Computed values

HSE06 run on Ga₂Al₄P₃Sb₃ (P-4m2) finished: calculated smallest direct gap = 1.127 eV
LDA run on NaLiZnS2 (P3m1), on the lattice of NaLiZnSe2 finished: calculated smallest direct gap = 1.270 eV [measured: unstrained NaLiZnS2 (alloy, P-3m1): band gap 3.41 eV (UV-Vis transmission)]
HSE06 run on MgBeSnPbAs₄ (C2) finished: calculated smallest direct gap = 0.706 eV
PBEsol+D3 run on zinc blende magnesium selenide (F-43m), +1.12% shear, axes [001] and [110] finished: calculated smallest direct gap = 2.680 eV [measured: unstrained MgSe (zinc blende, F-43m): band gap 4.05 eV (300 K)]
HSE06+D3 run on C₆H₁₆O₁₄ (P-1), at 2 GPa finished: calculated smallest direct gap = 7.341 eV
HSE06 run on C₁₄H₁₈Br₂At₂N₂ (P-1) finished: calculated smallest direct gap = 3.539 eV
WC run on Mg₂GaBiO₆ (R3) finished: calculated smallest direct gap = 1.490 eV
B3LYP run on SiSn (P3m1) finished: calculated smallest direct gap = 1.330 eV